Calculated properties

| Formula | Symmetry | Method | Remark | Result | measured |
|---|---|---|---|---|---|
| Sc2Ti2O7 | C2/m | DFT (r2SCAN) | - | phonon cutoff frequency 995 cm⁻¹; maximum ωLO(Γ) 995 cm⁻¹; ⟨ωph⟩ 387 cm⁻¹; equivalent Debye temperature for the first phonon frequency moment 742 K; maximum phonon gap 14 cm⁻¹; zero-point energy (ZPE) 72.0 meV atom⁻¹ | - |
| CrTi2(PO4)3 | C2/c | r2SCAN+U | has imaginary modes; may be too low, without LO-TO splitting | phonon cutoff frequency 1074 cm⁻¹ | - |
| FeMg2F6 | P42/mnm, tetragonal | r2SCAN+U | - | phonon cutoff frequency 593 cm⁻¹; maximum ωLO(Γ) 593 cm⁻¹; ⟨ωph⟩ 303 cm⁻¹; equivalent Debye temperature for the first phonon frequency moment 581 K; maximum phonon gap 0 cm⁻¹; zero-point energy (ZPE) 56.3 meV atom⁻¹ | - |
| IrZnBa2O6 | Fm-3m, cubic | DFT (r2SCAN) | - | phonon cutoff frequency 732 cm⁻¹; ⟨ωph⟩ 287 cm⁻¹; equivalent Debye temperature for the first phonon frequency moment 551 K; maximum phonon gap 69 cm⁻¹; zero-point energy (ZPE) 53.4 meV atom⁻¹; mass-specific isochoric heat capacity at 298 K 0.329 kJ/(kg K) | - |
| AuCsF4 | Immm, orthorhombic | DFT (r2SCAN) | - | phonon cutoff frequency 627 cm⁻¹; maximum ωLO(Γ) 627 cm⁻¹; ⟨ωph⟩ 227 cm⁻¹; equivalent Debye temperature for the first phonon frequency moment 436 K; maximum phonon gap 275 cm⁻¹; zero-point energy (ZPE) 42.3 meV atom⁻¹ | - |
| ScAg2AsSe4 | Imma, orthorhombic | DFT (r2SCAN) | has imaginary modes; may be too low, without LO-TO splitting | phonon cutoff frequency 256 cm⁻¹ | - |
| FeMg14CuO16 | Pmmm, orthorhombic | r2SCAN+U | has imaginary modes; may be too low, without LO-TO splitting | phonon cutoff frequency 669 cm⁻¹ | - |
| Ba2MgUO6 | Fm-3m | DFT (r2SCAN) | has imaginary modes | phonon cutoff frequency 751 cm⁻¹ | - |
| AgGaSe2 | P-4m2 | r2SCAN+rVV10 | - | phonon cutoff frequency 285 cm⁻¹; maximum ωLO(Γ) 285 cm⁻¹; ⟨ωph⟩ 139 cm⁻¹; equivalent Debye temperature for the first phonon frequency moment 266 K; maximum phonon gap 19 cm⁻¹; zero-point energy (ZPE) 25.8 meV atom⁻¹ | AgGaSe2 (chalcopyrite, I-42d): Debye temperature = 156 K |
| fergusonite YNbO4 | C2/c | DFT (r2SCAN) | - | phonon cutoff frequency 844 cm⁻¹; maximum ωLO(Γ) 844 cm⁻¹; ⟨ωph⟩ 368 cm⁻¹; equivalent Debye temperature for the first phonon frequency moment 707 K; maximum phonon gap 41 cm⁻¹; zero-point energy (ZPE) 68.5 meV atom⁻¹ | - |
| 3R-NbSe2 | - | r2SCAN+rVV10 | - | phonon cutoff frequency 301 cm⁻¹; ⟨ωph⟩ 177 cm⁻¹; equivalent Debye temperature for the first phonon frequency moment 339 K; maximum phonon gap 0 cm⁻¹; zero-point energy (ZPE) 32.9 meV atom⁻¹; mass-specific isochoric heat capacity at 298 K 0.279 kJ/(kg K) | NbSe2 (P63/mmc): Debye temperature = 210 K |
| LuLiF4 | I41/a, tetragonal | DFT (r2SCAN) | - | phonon cutoff frequency 585 cm⁻¹; maximum ωLO(Γ) 585 cm⁻¹; ⟨ωph⟩ 292 cm⁻¹; equivalent Debye temperature for the first phonon frequency moment 559 K; maximum phonon gap 0 cm⁻¹; zero-point energy (ZPE) 54.2 meV atom⁻¹ | - |
| Na2Mg(SeO4)2·2H2O | P-1 | DFT (r2SCAN) | - | phonon cutoff frequency 3489 cm⁻¹; maximum ωLO(Γ) 3489 cm⁻¹; ⟨ωph⟩ 659 cm⁻¹; equivalent Debye temperature for the first phonon frequency moment 1265 K; maximum phonon gap 1552 cm⁻¹; zero-point energy (ZPE) 122.6 meV atom⁻¹ | - |
| BiSeI | Pnma, orthorhombic | r2SCAN+rVV10 | - | phonon cutoff frequency 194 cm⁻¹; maximum ωLO(Γ) 194 cm⁻¹; ⟨ωph⟩ 96 cm⁻¹; equivalent Debye temperature for the first phonon frequency moment 184 K; maximum phonon gap 17 cm⁻¹; zero-point energy (ZPE) 17.8 meV atom⁻¹ | - |
| Ta2CrF12 | P-1, triclinic | r2SCAN+U+rVV10 | - | phonon cutoff frequency 740 cm⁻¹; maximum ωLO(Γ) 739 cm⁻¹; ⟨ωph⟩ 295 cm⁻¹; equivalent Debye temperature for the first phonon frequency moment 565 K; maximum phonon gap 53 cm⁻¹; zero-point energy (ZPE) 54.8 meV atom⁻¹ | - |
| Ag5F7 | P-1, triclinic | DFT (r2SCAN) | has imaginary modes; may be too low, without LO-TO splitting | phonon cutoff frequency 400 cm⁻¹ | - |
| AgY2F7 | R-3m, rhombohedral | DFT (r2SCAN) | - | phonon cutoff frequency 575 cm⁻¹; maximum ωLO(Γ) 575 cm⁻¹; ⟨ωph⟩ 234 cm⁻¹; equivalent Debye temperature for the first phonon frequency moment 449 K; maximum phonon gap 18 cm⁻¹; zero-point energy (ZPE) 43.6 meV atom⁻¹ | - |
| C36 Zn2Hf | - | DFT (r2SCAN) | - | phonon cutoff frequency 273 cm⁻¹; ⟨ωph⟩ 140 cm⁻¹; equivalent Debye temperature for the first phonon frequency moment 269 K; maximum phonon gap 0 cm⁻¹; zero-point energy (ZPE) 26.1 meV atom⁻¹; mass-specific isochoric heat capacity at 298 K 0.232 kJ/(kg K) | Zn2Hf (Fd-3m): Debye temperature = 289 K (calorimetric, low-temperature thermal measurement) |
| Ir2MgBa3O9 | P-3m1, trigonal | DFT (r2SCAN) | may be too low, without LO-TO splitting | phonon cutoff frequency 736 cm⁻¹ | - |
| NbGaBa2O6 | Fm-3m, cubic | DFT (r2SCAN) | - | phonon cutoff frequency 769 cm⁻¹; ⟨ωph⟩ 309 cm⁻¹; equivalent Debye temperature for the first phonon frequency moment 592 K; maximum phonon gap 125 cm⁻¹; zero-point energy (ZPE) 57.4 meV atom⁻¹; mass-specific isochoric heat capacity at 298 K 0.381 kJ/(kg K) | - |
| MnY3O6 | Cmc21, orthorhombic | r2SCAN+U | - | phonon cutoff frequency 682 cm⁻¹; maximum ωLO(Γ) 682 cm⁻¹; ⟨ωph⟩ 324 cm⁻¹; equivalent Debye temperature for the first phonon frequency moment 622 K; maximum phonon gap 0 cm⁻¹; zero-point energy (ZPE) 60.3 meV atom⁻¹ | - |
| MnCu3Se2S2 | Cmm2, orthorhombic | DFT (r2SCAN) | may be too low, without LO-TO splitting | phonon cutoff frequency 398 cm⁻¹ | - |
| In3RbS5 | P2/m, monoclinic | r2SCAN+rVV10 | - | phonon cutoff frequency 353 cm⁻¹; maximum ωLO(Γ) 353 cm⁻¹; ⟨ωph⟩ 174 cm⁻¹; equivalent Debye temperature for the first phonon frequency moment 334 K; maximum phonon gap 0 cm⁻¹; zero-point energy (ZPE) 32.4 meV atom⁻¹ | - |
| GaIn3Sb4 | I-42m, tetragonal | r2SCAN+rVV10 | may be too low, without LO-TO splitting | phonon cutoff frequency 211 cm⁻¹ | - |